First-principles data

DFT-LDA predicts that NaScS₂ (No. 166) (uniaxial [112̄0] strain of -3%) has a calculated smallest direct gap of 2.071 eV.
SCAN predicts that Na₂BeGeP₂ (No. 156) (lattice parameters set to Na₂BeGeAs₂ values) has a calculated smallest direct gap of 1.520 eV.
rSCAN gives Li₆PO₅Br (No. 216) (+1% (001) biaxial strain) a calculated smallest direct gap of 6.018 eV.
evGW@r2SCAN predicts that LiBa₄Ta₃O₁₂ (No. 229) has a calculated smallest direct gap of 5.305 eV and a median energy of the optical transitions of 11.02 eV.
HSE06@PBE predicts that an isolated sheet of BiOF has a calculated smallest direct gap of 5.346 eV.
DD-RSH-CAM gives r-BN (R3m) (+4.5% shear strain between [1-100] and [11-20]) a calculated smallest direct gap of 7.487 eV. In the lab, BN (hexagonal layered, P63/mmc) shows a smallest direct gap of 6.36 eV (film, 300 K, photocurrent excitation spectroscopy).
HSE06@PBE predicts that ordered Hf₀.₅Zr₀.₅SnS₄ (No. 12) (+2.4% (001) biaxial strain) has a calculated smallest direct gap of 0.962 eV.
HSE06 hybrid DFT gives an isolated sheet of ScGeBiTe₄ (biaxial in-plane strain ε = +3%) a calculated smallest direct gap of 1.128 eV, a hole mass (harmonic mean over directions) of 0.620 m_e, an energy relative to the unstrained cell of 12.97 meV/atom and a mean in-plane stress, positive in tension of 2.997 N/m.
r2SCAN+D3(BJ) predicts that Bi₂AsSe₂ (No. 12) has a calculated smallest direct gap of 0.387 eV.
HSE06 hybrid DFT gives Rb2SiH5F (I4mm) a calculated smallest direct gap of 4.229 eV, a shear modulus (Hill average) of 9.27 GPa, a Young's modulus (Hill average) of 23.57 GPa, an elastic constant C11 of 32.93 GPa, an elastic constant C12 of 11.88 GPa and an elastic constant C13 of 10.19 GPa.
HSE06 hybrid DFT predicts that BSb (No. 136) (+3.6% [110]/[001] shear strain) has a calculated smallest direct gap of 1.279 eV, a hole mass (harmonic mean over directions) of 0.274 m_e, an energy relative to the unstrained cell of 6.026 meV/atom and a shear stress of 2.842 GPa.
optPBE-vdW predicts that Y2ScNbO7 (Cmcm) has a calculated smallest direct gap of 3.019 eV.
r2SCAN meta-GGA predicts that Mn₄Si₇ (No. 116) (uniaxial [001] strain of -1.6%) has a calculated smallest direct gap of 1.072 eV. Measurements on Mn4Si7 (P-4c2) find a smallest direct gap of 0.9 eV (film, optical absorption).
r2SCAN meta-GGA gives Ba₂MgBi₂ (No. 36) a calculated smallest direct gap of 0.838 eV.
DFT (PBEsol) predicts that KZn₂F₅ (No. 71) has a calculated smallest direct gap of 4.304 eV.
B3PW91 gives CuGaSi₂O₆ (No. 146) (P = 5 GPa) a calculated smallest direct gap of 3.119 eV.
HSEsol gives YSbSe₃ (No. 9) a calculated smallest direct gap of 1.160 eV.
HSE06+D3(BJ) predicts that SrClI (No. 12) (lattice parameters set to CaClI values) has a calculated smallest direct gap of 5.044 eV.
TASK gives Ac₂SeTeF₂ (No. 164) a calculated smallest direct gap of 2.749 eV.
sX-LDA gives AlIn3Br12 (C2) (+1.6% biaxial strain in the (100) plane) a calculated smallest direct gap of 3.498 eV.
GW (G0W0@r2SCAN) gives ordered MoS₀.₅Se₀.₅Te (No. 156) a calculated smallest direct gap of 0.545 eV.
r2SCAN0 predicts that LaScAl₂O₆ (No. 155) has a calculated smallest direct gap of 6.782 eV.
HSE06 hybrid DFT predicts that Cs₂InSb (No. 11) (uniaxial [010] strain of +0.5%) has a calculated smallest direct gap of 0.799 eV, a hole mass (harmonic mean over directions) of 1.269 m_e, an energy relative to the unstrained cell of 0.104 meV/atom and a uniaxial stress, positive in tension of 0.133 GPa.
HSE06 hybrid DFT gives PbSe (No. 139) a calculated smallest direct gap of 1.692 eV and a median energy of the optical transitions of 3.478 eV. When PbSe (rocksalt, Fm-3m) is measured, the smallest direct gap is 0.29 eV (300 K).
HSE06@PBE gives ZrO2 (Pnma) (at 3 GPa) a calculated smallest direct gap of 6.229 eV. In the lab, ZrO2 (monoclinic, P21/c) at ambient pressure shows a smallest direct gap of 5.3 eV (electron energy loss spectroscopy).
HSE03 gives ordered Ga₀.₅Al₀.₅As (No. 115) (+1.8% [100]/[001] shear strain) a calculated smallest direct gap of 1.753 eV.
DFT (PBEsol) predicts that InGaAl₅P₇ (No. 160) has a calculated smallest direct gap of 1.438 eV.
mBJ predicts that SrHfPb2O6 (P4mm) has a calculated smallest direct gap of 2.645 eV.
HSE06 hybrid DFT predicts that Pb₄SrTe₅ (No. 166) (+1.6% (0001) biaxial strain, out-of-plane dimension fixed) has a calculated smallest direct gap of 1.504 eV.
HSE06 hybrid DFT predicts that LiSeAsO (No. 8) has a calculated smallest direct gap of 1.392 eV.
HSE12s gives C₆H₉N₃Se₂ (No. 4) a calculated smallest direct gap of 1.793 eV and a hole mass (harmonic mean over directions) of 1.485 m_e.
evGW@r2SCAN gives Ag3PS4 (I-42m) (-3% biaxial strain in the (001) plane, other dimensions held) a calculated smallest direct gap of 2.807 eV. As measured, unstrained Ag3PS4 (Pmn21) has an optical gap of 2.43 eV (at room temperature, by diffuse reflectance).